Simulation summary

[r²SCAN] MgScAu2 (Fm-3m): lattice parameter a = 6.648 Å
[HSE06] rhombohedral Sr₃IrO₆ (#148), S_O center (site 1 of 2), 1 of 24 replaced (remark: not the ground state): lattice parameter a = 9.891 Å, lattice constant c = 11.51 Å, mean separation between the doped site and its nearest neighbour (NN) = 2.313 Å, volumetric strain based on volume per atom = 2.556 %
[HSE06] RbCaBrI2 (P21/m), Se substituting for Br, 1 in 6: lattice parameter a = 9.531 Å, b-axis lattice constant = 4.701 Å, lattice constant c = 9.992 Å, mean separation between the doped site and its nearest neighbour (NN) = 2.829 Å, volumetric strain based on volume per atom = 1.046 %
[PBEsol] MgRu4FeGa2 (P4/mmm) (remark: not the ground state): lattice parameter a = 4.200 Å, lattice constant c = 6.054 Å
[r²SCAN] hexagonal Y₄ZnN₃ (#194): lattice parameter a = 3.477 Å, lattice constant c = 26.28 Å
[PBEsol] monoclinic In₂TiF₆ (#12), O_F center (site 1 of 2), 1 of 18 replaced: lattice parameter a = 6.770 Å, b-axis lattice constant = 7.302 Å, lattice constant c = 6.330 Å, mean separation between the doped site and its nearest neighbour (NN) = 1.773 Å, volumetric strain based on volume per atom = -4.176 %
[HSE06] BaCoSO (P21/m), Sr substituting for Ba, 1 in 8: lattice parameter a = 3.978 Å, b-axis lattice constant = 6.070 Å, lattice constant c = 6.677 Å, average distance from the dopant site to its 4 nearest neighbors = 2.789 Å, volumetric strain based on volume per atom = -1.248 %
[r²SCAN] rhombohedral silver indium selenide (AgInSe₂) (#166), Hg_In center, 1 of 7 replaced: lattice parameter a = 3.971 Å, average distance from the dopant site to its 6 nearest neighbors = 2.865 Å, volumetric strain based on volume per atom = -0.279 %
[r²SCAN] cubic Ti₂Rh₆B (#225), Zr_Ti center, 1 of 8 replaced: lattice parameter a = 7.858 Å, average distance from the dopant site to its 12 nearest neighbors = 2.820 Å, volumetric strain based on volume per atom = 0.895 %
[r²SCAN+D3(BJ)] tungstenite (tungsten disulfide) (#194), Ag_W center, 1 of 8 replaced: lattice parameter a = 3.214 Å, lattice constant c = 12.33 Å, average distance from the dopant site to its 6 nearest neighbors = 2.533 Å, volumetric strain based on volume per atom = 2.343 %
[PBEsol] Pb4S3Te (Amm2): lattice parameter a = 4.274 Å, b-axis lattice constant = 12.09 Å, lattice constant c = 8.570 Å
[r²SCAN] tetragonal Li₂HgBr₄ (#111), Sb_Hg center, 1 of 4 replaced: lattice parameter a = 5.851 Å, lattice constant c = 6.125 Å, average distance from the dopant site to its 4 nearest neighbors = 2.858 Å, volumetric strain based on volume per atom = 2.712 %
[PBEsol] TiMoC, (112̄0)-oriented film, with a thickness of about 8 Å: lattice parameter a = 5.038 Å, b-axis lattice constant = 5.228 Å, average distance from each atom to its closest neighbor = 2.039 Å, out-of-plane distance between the outermost atoms = 6.089 Å
[r²SCAN] rhombohedral Na₂TaBiO₆ (#146), Mo_Ta center, 14.3% Mo doping: lattice parameter a = 5.579 Å, lattice constant c = 13.84 Å, average distance from the dopant site to its 6 nearest neighbors = 1.919 Å, volumetric strain based on volume per atom = 0.452 %
[PBEsol] Au5Sn (R32), Be substituting for Au (next to 10 Au and 2 Sn), 1 in 20: lattice parameter a = 5.111 Å, lattice constant c = 14.22 Å, average distance from the dopant site to its 12 nearest neighbors = 2.918 Å, volumetric strain based on volume per atom = -0.741 %
[HSE06] triclinic KZnB₃O₆ (#2): lattice parameter a = 6.865 Å, b-axis lattice constant = 6.894 Å, lattice constant c = 7.069 Å; vs measured: a = 6.744, b = 6.926, c = 7.072 Å (triclinic, edge-sharing BO4, 298 K, powder XRD, on the paper's own axes)